mullite-type Bi2Ga4O9 by LAK -> enthalpy of formation -1.9 eV per atom
GaNb4S8 (space group F-43m) by PBEsol -> enthalpy of formation -1.1 eV per atom
HgF2 (space group Fm-3m) by PBEsol -> enthalpy of formation -1.4 eV per atom; vs observed: formation enthalpy -1.4 eV/atom (298 K)
indium iodide InI (space group Cmcm) by rev-vdW-DF2 -> enthalpy of formation -0.5 eV per atom; vs observed: formation enthalpy -116.4 kJ/mol (298 K)
CaFe2O4-type SrIn2O4 by r²SCAN0 -> enthalpy of formation -2.2 eV per atom
half-Heusler ZrCoSb by OFR2 -> enthalpy of formation -0.8 eV per atom
intermetallic Ni2VGa (space group Fm-3m) by PET-OMATPES (a learned potential that was trained on r²SCAN), at its own relaxed structure and not DFT's -> enthalpy of formation -0.3 eV per atom
Sr(OH)2 (space group Pnma) by PET-OMATPES (a learned potential that was trained on r²SCAN), at its own relaxed structure and not DFT's -> enthalpy of formation -2.0 eV per atom; vs observed: formation enthalpy -959.4 kJ/mol (298 K)
Cs2ZnGe3Se8 (space group P212121) by optB88-vdW -> enthalpy of formation -0.7 eV per atom
Li2MoO3(TeO3) (space group P21/c) by vdW-DF2 -> enthalpy of formation -2.1 eV per atom
cerium rhodium arsenide CeRhAs (space group Pnma) by vdW-DF2 -> enthalpy of formation -1.1 eV per atom
chalcopyrite CdSnP2 by vdW-DF-cx -> enthalpy of formation -0.1 eV per atom; vs observed: formation enthalpy -89.8 kJ/mol
L12 PdAu3 (space group Pm-3m) by BEEF-vdW -> enthalpy of formation -0.1 eV per atom; vs observed: PdAu3 (alloy, Fm-3m): formation enthalpy -32 kJ/mol (298 K, direct reaction calorimetry)
cubic Cs2AgInCl6 by HSE06 -> enthalpy of formation -1.5 eV per atom
orthorhombic Mo2C by MACE-MPA-0 (a learned potential that was trained on PBE), at its own relaxed structure and not DFT's -> enthalpy of formation -0.1 eV per atom; vs observed: formation enthalpy -52.3 kJ/mol (orthorhombic, 298 K)
mercury telluride HgTe (space group F-43m) by PBE+D3 -> enthalpy of formation -0.1 eV per atom; vs observed: formation enthalpy -33.89 kJ/mol